Simulation summary

At the MACE-MPA-0 (machine-learned potential) level, ordered CsCaP0.5As0.5 (space group P4mm, tetragonal) shows a volume of 35 Å³/atom.
According to PBEsol, Pt4FeMn3 (space group P2/m, monoclinic) has a volume of 14 Å³/atom.
According to MACE-MPA-0 (machine-learned potential), antifluorite potassium hexachlororhenate(IV) (remark: not the ground state) has a volume of 29 Å³/atom. In experiments on it, the volume is 26.64 Å³/atom (diffraction).
According to PBEsol, TiFe4In (space group F-43m) (+1.6% biaxial strain in the (111) plane) (remark: doubtful) has a volume of 13 Å³/atom.
According to N12, Al2Ga2BaO7 (space group R32, rhombohedral) has a volume of 18 Å³/atom.
According to HSE06, ZnPd3Sr2Ge4 (space group P-4m2, tetragonal) has a volume of 20 Å³/atom.
According to r2SCAN, Rh4Co2In2BC (space group I4/mmm) has a volume of 13 Å³/atom.
According to rVV10, C16Co3CrNO14 (space group P21/m) (at 6 GPa) (remark: doubtful: the cell isn't fully relaxed) has a volume of 12 Å³/atom.
At the PBEsol level, ordered Ba0.5Ca0.5MoO4 (space group I-4, tetragonal) shows a volume of 15 Å³/atom.
At the HSE12s level, In2Co (space group Fddd, orthorhombic) (at a pressure of 10 GPa) shows a volume of 16 Å³/atom. As measured, In2Co (Fddd) at ambient pressure has a volume of 18.46 Å³/atom (diffraction).
According to OFR2, GaIn2P2As (space group I4mm, tetragonal) has a volume of 20 Å³/atom.
According to PET-OMat-S (machine-learned potential), NiCoIr2Si2 (space group P3m1, trigonal) has a volume of 12 Å³/atom.
At the PBEsol level, Ga4NP2Sb (space group Pmm2, orthorhombic) shows a volume of 19 Å³/atom.
At the HSE06 level, Y2Mn3NiSi4 (space group P-4m2) (remark: doubtful) shows a volume of 17 Å³/atom.
At the MACE-MPA-0 (machine-learned potential) level, ordered Ga0.8Al0.2As (space group I-4, tetragonal) ((001)-plane biaxial strain: +0.5%) shows a volume of 24 Å³/atom.
At the HSE06 level, Al5NiAgRh (space group P3m1, trigonal) (at a pressure of 6 GPa) shows a volume of 14 Å³/atom.
At the r2SCAN level, Ru3Si (space group Fm-3m) shows a volume of 14 Å³/atom.
At the LDA level, Mo2PtSe4Te2 (space group P-6m2, hexagonal) shows a volume of 22 Å³/atom.
At the LAK level, Al4IrRh3 (space group P4/mmm, tetragonal) (at a pressure of 5 GPa) shows a volume of 13 Å³/atom.
According to r2SCAN, Zr5HfC6 (space group C2/m, monoclinic) ((100)-plane biaxial strain: +2.25%) has a volume of 13 Å³/atom.
According to PET-OMat-S (machine-learned potential), PtCo8Nb3 (space group P3m1, trigonal) (at a pressure of 6 GPa) has a volume of 12 Å³/atom.
At the MACE-MPA-0 (machine-learned potential) level, BiSbSe3 (space group Cc, monoclinic) (remark: doubtful: it relaxed to a cell whose proportions differ from the given one's by over 8%) shows a volume of 31 Å³/atom.
At the HSE06 level, Ru6PtNi2 (space group P-3m1) (at 6 GPa) shows a volume of 13 Å³/atom.
At the PBEsol level, Hf6CN2 (space group P-31m, trigonal) ((10-10)-plane biaxial strain: -1%) shows a volume of 15 Å³/atom.